| crystal | space group | theory | result | expt. |
|---|---|---|---|---|
| In₄Sc₂O₉ | P3̄c1 | HSE06 | computed lowest direct bandgap 4.13 eV | - |
| chalcopyrite zinc germanium diphosphide | I4̄2d | HSE06 | computed lowest direct bandgap 2.02 eV; computed band gap in the presence of spin-orbit coupling 1.86 eV | smallest direct gap = 2.34 eV (chalcopyrite, 298 K, at Gamma), band gap = 2.2 eV (chalcopyrite, 298 K) |
| GeSe | Cmcm | HSE06 | computed lowest direct bandgap 1.16 eV | GeSe (orthorhombic layered, Pnma): smallest direct gap = 1.21 eV (300 K, photoreflectance) |
| NaGeTaO₅ | C2/c | HSE06 | computed lowest direct bandgap 5.25 eV; ρ 5.69 g/cm3; formation energy with respect to competing phases -25 meV/atom | - |
| Be₂SrN₂ | I4/mcm | HSE06 | computed lowest direct bandgap 3.18 eV; computed band gap in the presence of spin-orbit coupling 3.06 eV | - |
| Mg4ZnSe5 | R3m | HSE06 | computed lowest direct bandgap 3.01 eV | - |
| ZrMgN₂ | I4₁/amd | HSE06+D3 | computed lowest direct bandgap 1.54 eV; computed band gap in the presence of spin-orbit coupling 1.51 eV; ρ 5.43 g/cm3; formation energy with respect to competing phases -107 meV/atom | - |
| ZnYAsO | P4/nmm | HSE06 | computed lowest direct bandgap 1.81 eV; computed band gap in the presence of spin-orbit coupling 1.71 eV; ρ 5.89 g/cm3; formation energy with respect to competing phases -15 meV/atom | band gap = 1.9 eV (optical) |
| VMg₂O₃ | P3̄m1 | r2SCAN+U | computed lowest direct bandgap 2.69 eV | - |
| MgGa(HAsO₄)(AsO₄)·2H₂O | P2₁ | HSE06 | computed lowest direct bandgap 5.27 eV | - |
| Be₂HgSe₃ | Fdd2 | HSE06 | computed lowest direct bandgap 2.55 eV | - |
| BaGa2As2 | P21/c | HSE06 | computed lowest direct bandgap 1.83 eV; ρ 5.44 g/cm3; formation energy with respect to competing phases -24 meV/atom | BaGa2As2 (phase not stated): density = 5.53 g/cm³ (200 K, calculated from X-ray cell) |